rev-vdW-DF2 run on 1T-HfS2 in P-3m1, Cl substituting for S, 1 in 18 finished: calculated largest spacing between adjacent energy levels near the Fermi level = 1.031 eV, calculated energy of the lowest unoccupied state relative to the highest occupied state = 0.000 eV; vs experiment: undoped HfS2 (P-3m1): band gap = 2.06 eV (20 K, transmittance and thermoreflectance)
DFT (LDA) run on tetragonal HfO₂ finished: calculated largest spacing between adjacent energy levels near the Fermi level = 4.536 eV, calculated energy of the lowest unoccupied state relative to the highest occupied state = 4.536 eV; vs experiment: HfO2 (monoclinic, P21/c): band gap = 5.7 eV
DFT (PBEsol) run on RbKAs2F12 in P-1, Ge substituting for As, 1 in 4 finished: calculated largest spacing between adjacent energy levels near the Fermi level = 5.253 eV, calculated energy of the lowest unoccupied state relative to the highest occupied state = 0.100 eV
DFT (PBEsol) run on Ga₄Al₄As₇Sb in Pm finished: calculated largest spacing between adjacent energy levels near the Fermi level = 0.347 eV, calculated energy of the lowest unoccupied state relative to the highest occupied state = 0.347 eV
HSEsol run on Pb₂ZrTiO₆ in Pm, N substituting for O (next to 2 Zr), 1 in 18 finished: calculated largest spacing between adjacent energy levels near the Fermi level = 1.439 eV, calculated energy of the lowest unoccupied state relative to the highest occupied state = 1.386 eV, M_tot per cell = 1 μB, largest single-site spin moment (m_max) = 0.541 μB
DFT (r2SCAN) run on InGaZnO₄ in R3m, neutral missing Zn atom, 28-atom cell finished: calculated largest spacing between adjacent energy levels near the Fermi level = 1.757 eV, calculated energy of the lowest unoccupied state relative to the highest occupied state = 0.132 eV; vs experiment: undoped InGaZnO4 (R-3m): band gap = 3.27 eV (powder, optical gap)
DFT (PBEsol) run on Ga2AlP2As in P3m1, Mg substituting for Al, 1 in 4 (remark: doubtful: the moment doesn't fit the electron count, so bands are partly filled on this k-mesh) finished: calculated largest spacing between adjacent energy levels near the Fermi level = 1.006 eV, calculated energy of the lowest unoccupied state relative to the highest occupied state = 0.000 eV
GFN1-xTB (tight binding) run on GeSi₂N₄ in Pm finished: calculated largest spacing between adjacent energy levels near the Fermi level = 3.958 eV, calculated energy of the lowest unoccupied state relative to the highest occupied state = 3.958 eV